Simulation summary

When Al5 Ba2 Sn1 Sr3 in P-6m2, #187 is calculated with r²SCAN, the modulus of rigidity (G) is 20.8 GPa, the Young's modulus is 52.1 GPa, the Poisson's ratio (μ) is 0.25, the theoretical density is 3.93 g cm⁻³, the bulk modulus of elasticity is 34.7 GPa and the universal elastic anisotropy (A_U) is 0.12.
We ran r²SCAN on BaSrIrO4 in I4mm and found that its density of electronic states at ε_F is 0.31 per eV per atom.
We ran r²SCAN on Ga4 Sc2 Zr1 in I4/mmm, #139 and found that its worst-axis ρ_0λ is 13.2 ×10⁻¹⁶ Ω m².
When F8 Mo1 Pb2 Rb1 in P2/m, #10 is calculated with r2SCAN+U, the electron mass 7° off the a-axis is 0.67 m_e, the electron effective mass in a direction tilted 7 degrees from the perpendicular to the ab plane is 0.84 m_e and the electron effective mass along the b axis is 1.3 m_e.
When Pt1 Sr1 Zn1 in P-6m2, #187 is calculated with r²SCAN, the NN Pt–Zn separation is 2.51 Å and the NN Sr–Pt separation is 3.31 Å.
When Pt1 S2 in P63mc, #186 is calculated with r2SCAN+rVV10 shifted to the HSE06 gap, the computed energy difference ΔE (absorption onset minus band gap) is 0.35 eV, the lowest photon energy with direct absorption coefficient α_dir ≥ 10 μm⁻¹ is 2.29 eV, the direct absorption coefficient at 589 nm is 5.5 per μm and the ideal solar cell efficiency for a 0.5 μm thick absorber with direct absorption only is 19.0 %.
When Br1 Cs1 F2 Ge1 in P21/m, #11 is calculated with r2SCAN + SOC, the SOC-induced valence-band spin splitting is 0.00 meV, the valence-band spin-splitting constant is 0.00 eV Å, the CB spin splitting is 0.00 meV and the SOC-induced spin-splitting parameter α (conduction band) is 0.00 eV Å.
When Ag4 Al1 S8 Y3 in C2/m, #12 is calculated with r2SCAN+rVV10 shifted to the HSE06 gap, the long-wavelength index of refraction is 2.62, the optical dielectric constant is 6.85, the refractive index at 589 nm is 2.85, the birefringence in the long-wavelength limit is 0.099, the birefringence at 589 nm is 0.119 and the lowest photon energy with direct absorption coefficient α_dir ≥ 1 μm⁻¹ is 2.36 eV.
We ran r²SCAN on Ba1 Cu1 S3 V1 in Cmcm, #63 and found that its mean Ba Bader volume is 24.8 Å3, its mean Cu Bader volume is 11.7 Å3, its mean V Bader volume is 10.5 Å3 and its mean S Bader volume is 24.7 Å3.
We ran r2SCAN + SOC on Ge1 Si1 Sn2 in I-42d, #122 and found that its valence-band Δ_SO is 0.36 eV, its SOC-induced valence-band spin splitting is 0.00 meV and its CB spin splitting is 0.00 meV.
When Hf1 Pr2 S5 in Pnma, #62 is calculated with r²SCAN (remark: 4f levels left out), the computed minimum vertical gap between the valence and conduction bands is 1.34 eV, the bandgap calculated with spin–orbit coupling (SOC) is 1.31 eV and the computed smallest same-k valence-to-conduction gap with SOC is 1.31 eV.
When Hf8 Pd3 Zn1 in P4/mmm, #123 is calculated with r²SCAN, the interband contribution to ε_2 at 0.5 eV is 53, the interband contribution to ε_2 at 0.75 eV is 33, the interband contribution to ε_2 at 1 eV is 26, the interband contribution to ε_2 at 1.25 eV is 26, the interband contribution to ε_2 at 1.5 eV is 23 and the interband contribution to ε_2 at 2 eV is 24.
When Au5 Pd4 Pt1 in P-1, #2 is calculated with r²SCAN, the plasma energy is 4.68 eV, the root-mean-square Fermi velocity is 4.63 ×10⁵ m/s, the product of electrical resistivity ρ and carrier mean free path λ is 12.7 ×10⁻¹⁶ Ω m², the lowest free-carrier plasma energy is 3.99 eV, the maximum Drude plasma frequency is 5.15 eV and the resistivity–mean free path product along the best axis is 11.1 ×10⁻¹⁶ Ω m².
When Co13 Ni2 in P-1, #2 is calculated with r²SCAN, the avg. Bader charge (Co) is 0.03 e and the avg. Bader charge (Ni) is -0.20 e.
When La1 Pd1 Sn3 in I4mm, #107 is calculated with r²SCAN, the ħω_p (intraband, unscreened) is 4.14 eV, the smallest principal value of unscreened ħω_p is 2.43 eV, the position of the lowest plasmon resonance is 12.60 eV, the plasmonic quality factor −ε_1/ε_2 at 633 nm is 0.13, the solar absorptance of an opaque sample is 38 % and the luminous transmittance of a 10 nm thick film is 18 %.
We ran r²SCAN on Cu4 Pt4 Rh1 in I4/mmm, #139 and found that its ħω_p (intraband, unscreened) is 5.11 eV, its smallest principal value of unscreened ħω_p is 4.69 eV, its plasmonic quality factor −ε_1/ε_2 at 633 nm is 0.97, its solar absorptance of an opaque sample is 26 %, its luminous transmittance of a 10 nm thick film is 26 % and its spectral width of the hyperbolic regime is 0.00 eV.
We ran r2SCAN+U shifted to the HSE06 gap on Au2 Cu1 Fe1 O6 in C2/c, #15 and found that its index of refraction along b at a wavelength of 589 nm is 3.46, its index of refraction at 38° to the a-axis for a wavelength of 589 nm is 3.71 and its refractive index (589 nm, 38° from c) is 3.90.
We ran r²SCAN on Ga1 In1 Sr1 in Imm2, #44 and found that its avg. Bader charge (Sr) is 1.31 e, its avg. Bader charge (In) is -0.66 e and its avg. Bader charge (Ga) is -0.66 e.
We ran r2SCAN+rVV10 on Ag2 Ba1 Cl6 K2 in C2/m, #12 and found that its NN Ag–Cl separation is 2.44 Å, its NN Ba–Cl separation is 3.03 Å and its NN K–Cl separation is 3.06 Å.
When Mn1 O4 W1 in C2/c, #15 is calculated with r2SCAN+U (remark: Some of its fitted couplings may be false, so none of these values can be relied on), the T_CW is -8.5 K. Measurements on Mn1 O4 W1 (P2/c) find a Curie-Weiss temperature of -71 K (roughly, from the susceptibility above 150 K, on a powder).
When Br9 Cs3 Np2 in R-3c, #167 is calculated with r2SCAN+U, the distance to the convex hull is 14 meV atom⁻¹ and the theoretical density is 4.76 g cm⁻³.
When Nb5VW2 in I4/mmm is calculated with r²SCAN, the theoretical density is 10.8 g cm⁻³.
We ran r²SCAN on Ce1 P7 in P21/c, #14 and found that its net magnetization is 0.06 μB/atom.
We ran r2SCAN + SOC on Mg1 Na2 O4 Si1 in Pna21, #33 and found that its SOC-induced valence-band spin splitting is 0.00 meV and its CB spin splitting is 0.00 meV.